Computed values

| Crystal | Space group | Case | Method | Remark | Result | observed |
|---|---|---|---|---|---|---|
| ZrRuSi | Ima2 | - | r2SCAN | - | density ρ 7.702 g/cm3; ⟨dNN⟩ 2.577 Å; unit-cell edge length a 7.393 Å; lattice parameter b 11.53 Å; length of lattice vector c 6.689 Å; shortest Ru–X distance (X any atom) 2.466 Å | - |
| Fe2Co3Al | C2/m | - | PBEsol | - | density ρ 7.871 g/cm3; ⟨dNN⟩ 2.410 Å; unit-cell edge length a 8.410 Å; lattice parameter b 3.918 Å; length of lattice vector c 4.836 Å; β (conventional cell) 123.4 deg | - |
| Y2Ti2Rh3 | R-3m | - | r2SCAN | - | density ρ 6.863 g/cm3; ⟨dNN⟩ 2.686 Å; unit-cell edge length a 4.335 Å; length of lattice vector c 25.97 Å; Ti-site bond length averaged over the 7 nearest neighbours 2.635 Å | - |
| ScMnPt4 | F-43m | - | r2SCAN | - | density ρ 14.27 g/cm3; ⟨dNN⟩ 2.772 Å; unit-cell edge length a 7.427 Å; Pt-site bond length averaged over the 6 nearest neighbours 2.626 Å | - |
| HgZnSe2 | Cm | - | PBEsol | - | density ρ 6.882 g/cm3; ⟨dNN⟩ 2.499 Å | - |
| double perovskite Ba2FeMoO6 | - | - | r2SCAN | - | density ρ 6.607 g/cm3; ⟨dNN⟩ 2.147 Å; unit-cell edge length a 8.068 Å; Ba-site bond length averaged over the 12 nearest neighbours 2.853 Å | a = 8.069 Å (synchrotron diffraction) |
| Ru8Ge | I4/mmm | - | PBEsol | - | density ρ 12.04 g/cm3; ⟨dNN⟩ 2.586 Å; unit-cell edge length a 8.018 Å; length of lattice vector c 3.780 Å; Ru-site bond length averaged over the 12 nearest neighbours 2.667 Å | - |
| SbI3 | P-31m | - | r2SCAN+rVV10 | - | density ρ 5.048 g/cm3; ⟨dNN⟩ 3.031 Å; unit-cell edge length a 7.404 Å; length of lattice vector c 6.964 Å; Sb-site bond length averaged over the 6 nearest neighbours 3.031 Å | SbI3 (trigonal, R-3): density = 4.921 g/cm³ |
| ZrFeRh4 | F-43m | - | r2SCAN | - | density ρ 9.925 g/cm3; ⟨dNN⟩ 2.686 Å; unit-cell edge length a 7.204 Å; Rh-site bond length averaged over the 6 nearest neighbours 2.547 Å | - |
| Sc2H2FBr3 | P3m1 | - | HSE06+D3 | - | density ρ 4.205 g/cm3; ⟨dNN⟩ 2.323 Å; unit-cell edge length a 3.496 Å; length of lattice vector c 13.09 Å; F-site bond length averaged over the 6 nearest neighbours 2.305 Å | - |
| Sr4In2Cu6Sn3Ge5 | Fmm2 | - | r2SCAN | - | density ρ 6.612 g/cm3; ⟨dNN⟩ 2.709 Å; unit-cell edge length a 8.634 Å; lattice parameter b 8.718 Å; length of lattice vector c 22.43 Å; average distance from the Cu site to its first coordination shell 2.670 Å | - |
| FePd7 | Fm-3m | +2.25% biaxial strain in the (110) plane | PBEsol | - | density ρ 11.33 g/cm3; ⟨dNN⟩ 2.674 Å; d_min(Fe–first shell) 2.674 Å; maximum first-shell bond length around iron 2.785 Å; (110) out-of-plane strain -1.818 % | - |
| TaCoRh6 | P4/mmm | - | PBEsol | - | density ρ 12.95 g/cm3; ⟨dNN⟩ 2.658 Å; unit-cell edge length a 5.387 Å; length of lattice vector c 3.788 Å; Co-site bond length averaged over the 12 nearest neighbours 2.669 Å | - |
| FeNi3S4 | P-43m | +1% biaxial strain in the (001) plane | PBEsol | - | density ρ 4.608 g/cm3; ⟨dNN⟩ 2.162 Å; d_min(Fe–first shell) 2.152 Å; maximum first-shell bond length around iron 2.152 Å; (001) out-of-plane strain -0.511 % | - |
| SrPbOSe2 | Pnma | - | r2SCAN | - | density ρ 6.314 g/cm3; ⟨dNN⟩ 2.489 Å; unit-cell edge length a 7.847 Å; lattice parameter b 4.116 Å; length of lattice vector c 15.27 Å; Pb-site bond length averaged over the 2 nearest neighbours 2.329 Å | - |
| CoNiAl4O8 | F-43m | - | r2SCAN | not the ground state | density ρ 4.449 g/cm3; ⟨dNN⟩ 1.916 Å; unit-cell edge length a 8.082 Å; Ni-site bond length averaged over the 4 nearest neighbours 1.947 Å | - |
| BaPtGe | P213 | -1% biaxial strain in the (001) plane | r2SCAN | - | density ρ 8.661 g/cm3; ⟨dNN⟩ 2.688 Å; d_min(Ge–first shell) 2.436 Å; maximum first-shell bond length around germanium 2.438 Å; (001) out-of-plane strain 1.232 % | - |
| Fe2AsI | R3m | - | PBEsol | - | density ρ 6.470 g/cm3; ⟨dNN⟩ 2.437 Å; unit-cell edge length a 3.575 Å; length of lattice vector c 21.80 Å; I-site bond length averaged over the 4 nearest neighbours 2.853 Å | - |
| NaAg2AlH6 | Fm-3m | - | HSE06 | - | density ρ 4.177 g/cm3; ⟨dNN⟩ 1.952 Å; unit-cell edge length a 7.560 Å; average distance from the H site to its first coordination shell 1.731 Å | - |
| Sc3Ag3VSe8 | R-3m | - | r2SCAN | - | density ρ 5.571 g/cm3; ⟨dNN⟩ 2.681 Å; unit-cell edge length a 7.678 Å; length of lattice vector c 19.99 Å; V-site bond length averaged over the 6 nearest neighbours 2.595 Å | - |
| Ta3VIr2 | Fmm2 | - | r2SCAN | - | density ρ 16.19 g/cm3; ⟨dNN⟩ 2.659 Å; unit-cell edge length a 5.240 Å; lattice parameter b 8.667 Å; length of lattice vector c 8.839 Å; Ir-site bond length averaged over the 10 nearest neighbours 2.669 Å | - |
| Sc2InGaN4 | Imm2 | - | HSE06 | - | density ρ 4.929 g/cm3; ⟨dNN⟩ 2.035 Å; unit-cell edge length a 6.770 Å; lattice parameter b 6.831 Å; length of lattice vector c 9.631 Å | - |
| D022-MgAl3 | - | - | r2SCAN | - | density ρ 2.533 g/cm3; ⟨dNN⟩ 2.890 Å; unit-cell edge length a 4.087 Å; length of lattice vector c 8.263 Å; Mg-site bond length averaged over the 12 nearest neighbours 2.900 Å | - |
| NbPtIn | P-62m | - | PBEsol | - | density ρ 12.83 g/cm3; ⟨dNN⟩ 2.785 Å; unit-cell edge length a 7.793 Å; length of lattice vector c 2.973 Å; Nb-site bond length averaged over the 11 nearest neighbours 2.948 Å | - |